ordered Hf0.75Ti0.25S2, two-dimensional structure by PBEsol → formation energy -1.52 eV per atom
hexagonal Ge2Bi2Te5, neutral Ge self-interstitial, 36-atom cell, from the pure elements by rev-vdW-DF2 → formation energy 1.80 eV
ordered Hf2.5Zr0.5SiO8 in I-4m2 by r²SCAN → formation energy -3.65 eV per atom
ordered Sb2Se0.75S2.25 in Pm by LDA → hole mass (harmonic mean over directions) 0.868 m_e
Mg1 Si1 in P-1 by PBEsol → density of states within about 0.4 eV of the Fermi level 0.305 states/eV per atom
galena (lead monosulfide) in Fm-3m, (001) surface plane, 14.8 Å film by PBEsol → theoretical band gap 0.67 eV [observed: bulk PbS (cubic, Fm-3m): band gap 0.41 eV (298 K)]
Cs2TiF6 in P-3m1 by LDA → volume 16.5 Å³ per atom [observed: volume 18.59 Å³/atom (295 K, diffraction)]
ordered Hf0.5Ti0.5NbO4 in Cm by PBEsol → volume 12.4 Å³ per atom